When HgCd3S2Se2 (#156) is calculated with GGA-PBEsol, the wavenumber of the lowest-lying optical phonon at the Brillouin zone centre (negative if imaginary) is 23.84 1/cm.
We ran DFT-LDA on In2PSb (R3m) (remark: without LO-TO splitting) and found that its maximum zone-center phonon frequency (no LO-TO splitting) is 303 1/cm.
When WReO6 (#139) is calculated with MACE-MPA-0 (machine-learned potential), the mean atomic volume is 14.0 Å3/atom.
We ran GGA-PBEsol on FePtB2 (Pmc21) and found that its wavenumber of the lowest-lying optical phonon at the Brillouin zone centre (negative if imaginary) is 90.17 1/cm.
We ran SevenNet-0 (machine-learned potential) on Pd2Co3 (#139) and found that its wavenumber of the lowest-lying optical phonon at the Brillouin zone centre (negative if imaginary) is 89.00 1/cm.
When Zn3InGaO6 (#160) (ε_[0001] = -3%, uniaxial) is calculated with PBE+D3(BJ), the conduction-band effective mass is 0.18 m_e. Experimentally, unstrained Zn3InGaO6 (R-3m) has an electron mass of 0.2 m_e (Seebeck coefficient against carrier density).
We ran GGA-PBEsol on Ta3Ru3P2 (#6) and found that its mass density is 12.59 g/cm^3, its nearest-neighbor distance averaged over all atoms is 2.438 Å, its a-axis length is 4.656 Å, its lattice constant b is 3.440 Å, its cell parameter along the c axis is 7.496 Å and its lattice parameter β (conventional cell) is 93.88 deg.
We ran r2SCAN+D3(BJ) on W4S3Se4Te (#8) and found that its harmonic mean of the directional hole effective masses is 0.844 m_e.
We ran GGA-PBE on gamma-tritin tetranitride and found that its conduction-band effective mass is 0.09 m_e.
When lutetium orthotantalate (#65) is calculated with GGA-PBEsol, the K_0 is 195 GPa.
When TaNbC2 (P-6) is calculated with GGA-PBEsol, the a-axis length is 5.243 Å, the cell parameter along the c axis is 6.004 Å, the mass density is 10.38 g/cm^3, the nearest-neighbor distance averaged over all atoms is 2.156 Å, the shortest Nb–X distance (X in the first shell) is 2.153 Å and the d_max from Nb to its first coordination shell is 2.187 Å.
When ferroelectric lithium metatantalate (#161) (+1% biaxial strain in (0001), no Poisson relaxation) is calculated with GGA-PBE (remark: doubtful), the harmonic mean of the directional hole effective masses is 2.113 m_e.